## InGaSe2 (R3m)
PBEsol+D3(BJ) results
E_form: -0.46 eV/atom

## TaTiSi₂ (Pmm2, orthorhombic)
MACE-MPA-0 (machine-learned potential) results
remark: without LO-TO splitting
top zone-centre optical mode: 345 cm-1

## Ge2Sb2STe4 (Cm)
PET-OMAD-S (machine-learned potential) results
softest optical mode frequency at q = 0 (negative if unstable): -138.2 cm-1

## 4H-SiC (P6₃mc, hexagonal)
PBE results
mean atomic volume: 10.5 Å3/atom
lab value: SiC (R3m): volume = 10.33 Å³/atom (diffraction)

## ZrSi₅C₄Ge₂ (R3, rhombohedral)
HSE06@PBE results
theoretical minimum direct band gap: 1.361 eV

## T′-phase CuPr₂O₄, ε_biax = +0.8% in the (001) plane
PBE results
mean atomic volume: 13.6 Å3/atom
lab value: unstrained CuPr2O4 (I4/mmm): volume = 13.69 Å³/atom (diffraction)

## LaB₆ (Pm3̄m, cubic), ε_biax = -3% in the (111) plane
r2SCAN results
density of states within about 0.2 eV of the Fermi energy: 0.129 states/eV per atom
energy difference ΔE with respect to the unstrained lattice: 21.04 meV per atom
average in-plane stress (tensile positive): -10.92 GPa

## TiSi₂N₄ (R3m, rhombohedral)
PBEsol results
mass density: 4.123 g/cc
mean nearest-neighbor separation: 1.863 Å
lattice parameter along the a axis: 5.642 Å
unit cell dimension c: 14.03 Å
mean first-shell distance at the Ti site: 1.966 Å

## CuAg₂Co (R3m, rhombohedral), ε_[0001] = -2%, uniaxial
EAM (force field) results
mean atomic volume: 14.5 Å3/atom

## SnGaIn₁₀ (C2, monoclinic)
PET-OMAD-S (machine-learned potential) results
mean atomic volume: 25.2 Å3/atom

## InFe₂O₄ (R3̄m, rhombohedral), ε_biax = +3% in the (0001) plane
PBEsol results
density of states within about 0.2 eV of the Fermi energy: 0.564 states/eV per atom
spin polarisation in the vicinity of the Fermi level: -86.69 %
maximum local spin moment: 3.812 μ_B
energy difference ΔE with respect to the unstrained lattice: 17.75 meV per atom
average in-plane stress (tensile positive): 7.692 GPa

## LaInGa (P-6m2)
PBEsol results
mean atomic volume: 25.7 Å3/atom

## SnRh₂Ir (I4/mmm, tetragonal), ε = +3.6% along [001], all other strain components zero
r2SCAN results
density of states within about 0.2 eV of the Fermi energy: 1.179 states/eV per atom
mean magnitude of the group velocity on the Fermi surface: 2.271 10⁵ m/s
energy difference ΔE with respect to the unstrained lattice: 20.46 meV per atom
stress along the uniaxial loading direction (positive for tension): 11.67 GPa

## Al₂In₂HgCdO₈ (Pm, monoclinic)
PET-OMAD-S (machine-learned potential) results
mean atomic volume: 12.3 Å3/atom

## ZnPtSr (Ima2, orthorhombic), ε_biax = -0.8% in the (001) plane
SevenNet-l3i5 (machine-learned potential) results
mean atomic volume: 22.5 Å3/atom

## TiSn3S4Se4 (C2/m), +2.4% uniaxial strain along [001], other dimensions held
r2SCAN results
mean nearest-neighbor separation: 2.569 Å
shortest S–neighbor distance in the first coordination shell: 2.480 Å
d_max from S to its first coordination shell: 2.618 Å

## Ni4SbB3O10 (Cm)
PBE+U results
E_form: -1.92 eV/atom

## Zr₃Sr₂BaO₉ (P3̄m1, trigonal)
AM05 results
softest optical mode frequency at q = 0 (negative if unstable): -131.0 cm-1

## LiLaBi2O7 (I-4m2), +3.6% shear strain between [100] and [001]
LDA results
theoretical E_gap: 0.00 eV

## CuNaI₂ (P4/mmm, tetragonal)
PBE results
shear modulus (VRH average): 11.02 GPa
VRH Young's modulus: 28.94 GPa
single-crystal elastic constant C11: 40.84 GPa
single-crystal elastic constant C12: 17.79 GPa
single-crystal elastic constant C13: 18.69 GPa
single-crystal elastic constant C33: 40.96 GPa

## InScN₂ (R3̄m, rhombohedral), ε_biax = +3% in the (112̄0) plane
PBEsol results
remark: without LO-TO splitting
top zone-centre optical mode: 549 cm-1

## Mo₂SSe₂Te (P3m1, trigonal), ε_biax = +1.5% in the (0001) plane
LDA results
mean atomic volume: 20.6 Å3/atom

## Ga₄SbAs₃ (P4̄3m, cubic)
HSEsol results
theoretical E_gap: 0.47 eV
lab value: GaAs0.75Sb0.25 (alloy, F-43m): band gap = 1.08 eV (film, 300 K, photoemission)

## Be₂HgSeTe₂ (I4̄m2, tetragonal)
WC results
remark: doubtful
compression modulus: 67 GPa

## Mn₈Zr₃Si (P3m1, trigonal), ε_[0001] = +1.2%, uniaxial
PBEsol results
mean atomic volume: 13.1 Å3/atom

## AlSc₃N₄ (P2₁/m, monoclinic), ε_biax = -1.2% in the (001) plane
r2SCAN results
mean atomic volume: 10.5 Å3/atom

## AgCuNi₂ (F4̄3m, cubic)
PBEsol results
magnetic moment: 0.10 μ_B/atom

## AgNO2 (Imm2), +2.4% uniaxial strain along [100]
rVV10 results
remark: without LO-TO splitting
top zone-centre optical mode: 1232 cm-1

## HfSiC₂ (R3m, rhombohedral), ε_[11̄00] = +0.5%, uniaxial
PBE results
energy difference ΔE with respect to the unstrained lattice: 0.245 meV per atom
stress along the uniaxial loading direction (positive for tension): 1.183 GPa

## MoWS₄ (P6̄m2, hexagonal), ε_[0001] = +1%, uniaxial
r²SCAN+D3(BJ) results
energy difference ΔE with respect to the unstrained lattice: 0.180 meV per atom
stress along the uniaxial loading direction (positive for tension): 0.502 GPa

## NbScH₂ (Pmmm, orthorhombic)
RPBE results
theoretical E_gap: 0.00 eV

## cubic perovskite CoLaO₃, external pressure of 5 GPa
r2SCAN results
density of states within about 0.2 eV of the Fermi energy: 0.803 states/eV per atom
spin polarisation in the vicinity of the Fermi level: -80.73 %